First-principles data

## NaCuHgSiS4 (I-4)
DFT (PBEsol) results
average volume per atom: 21 Å³/atom

## Ti2O3 (Ia-3)
DFT (PBEsol) results
average volume per atom: 10 Å³/atom
lab value: Ti2O3 (R-3c): volume = 10.53 Å³/atom (diffraction)

## Nb5Ir7 (Pmm2), uniaxial strain ∥ [010]: -2.4%
r2SCAN meta-GGA results
average volume per atom: 15 Å³/atom

## Li2TlICl2 (I-42m)
rMS-RPBEl results
average volume per atom: 29 Å³/atom

## RaCd2P2 (P-3m1)
r2SCAN meta-GGA results
average volume per atom: 27 Å³/atom

## SrCuGa (P63/mmc)
r2SCAN meta-GGA results
average volume per atom: 24 Å³/atom

## LaPtGe2 (Cmcm)
DFT (PBEsol) results
average volume per atom: 21 Å³/atom

## Ca5Cd4Al (P4/mmm)
DFT (PBEsol) results
average volume per atom: 26 Å³/atom

## RePtS3Se (P3m1)
rVV10 results
average volume per atom: 20 Å³/atom

## Mo2WAl3O12 (C2/m)
DFT (PBEsol) results
average volume per atom: 10 Å³/atom

## Na2BaSrB2O6 (Cm), under biaxial strain of +1% in the (100) plane
HSE06 hybrid DFT results
average volume per atom: 13 Å³/atom

## Fe3Ni2 (I4/mmm)
DFT (PBEsol) results
average volume per atom: 11 Å³/atom

## Mo5Cr3 (P4/mmm)
DFT (PBEsol) results
average volume per atom: 14 Å³/atom

## Zn2Bi2O7 (C2/m)
r2SCAN meta-GGA results
average volume per atom: 15 Å³/atom

## Ag4CuBr5 (R3m)
DFT-LDA results
average volume per atom: 26 Å³/atom

## Hf3TaMn4 (P4/mmm)
MACE-MPA-0 (machine-learned potential) results
average volume per atom: 15 Å³/atom

## IrCuMgGa (I-4m2)
r2SCAN meta-GGA results
average volume per atom: 14 Å³/atom

## Ga2Al5Sb7 (R3m), under biaxial strain of +1% in the (0001) plane
SevenNet-l3i5 (machine-learned potential) results
average volume per atom: 30 Å³/atom

## Y6Ru4ZnCd (P4/mmm), 1 GPa
DFT (PBEsol) results
average volume per atom: 20 Å³/atom

## P2O3 (R3m)
rVV10 results
average volume per atom: 17 Å³/atom
lab value: P2O3 (P21/m): volume = 16.60 Å³/atom (diffraction)

## Pb3SnCd2Te6 (P3m1)
HSE06 hybrid DFT results
average volume per atom: 32 Å³/atom

## A15 V3Pt (Pm-3n), under biaxial strain of -1% in the (001) plane
r2SCAN meta-GGA results
average volume per atom: 14 Å³/atom
lab value: unstrained V3Pt (Pm-3n): volume = 13.89 Å³/atom (diffraction)

## N-Nb2O5 (C2/m), -2.4% biaxial strain in the (001) plane
PET-OMat-S (machine-learned potential) results
average volume per atom: 14 Å³/atom
lab value: unstrained Nb2O5 (C2/c): volume = 11.91 Å³/atom (diffraction)

## chalcopyrite CuInTe2
DFT (PBEsol) results
average volume per atom: 30 Å³/atom
lab value: volume = 29.33 Å³/atom (diffraction)

## RbNa2Bi (Pmmn)
PET-MAD-S 1.6 (machine-learned potential) results
remark: doubtful: it relaxed to a cell whose proportions differ from the given one's by over 8%
average volume per atom: 38 Å³/atom

## IrPb2 (Fm-3m)
HSE06 hybrid DFT results
average volume per atom: 24 Å³/atom

## LaScNb2Si2 (Ima2)
DFT (PBEsol) results
remark: doubtful: it relaxed to a cell whose proportions differ from the given one's by over 8%
average volume per atom: 20 Å³/atom

## Ti4Mo3 (C2/m), +3% biaxial strain in the (100) plane
r2SCAN meta-GGA results
average volume per atom: 17 Å³/atom

## Ti3Ni4 (I4/mmm)
MACE-MPA-0 (machine-learned potential) results
average volume per atom: 13 Å³/atom
lab value: Ti3Ni4 (R-3): volume = 13.23 Å³/atom (diffraction)

## CaSn2Zn3O6 (P4mm)
r²SCAN+D3(BJ) results
average volume per atom: 16 Å³/atom

## Ag9Al5In (R3)
DFT (PBEsol) results
average volume per atom: 18 Å³/atom

## GaInAl2N4 (C2/m)
PET-OMat-S (machine-learned potential) results
average volume per atom: 10 Å³/atom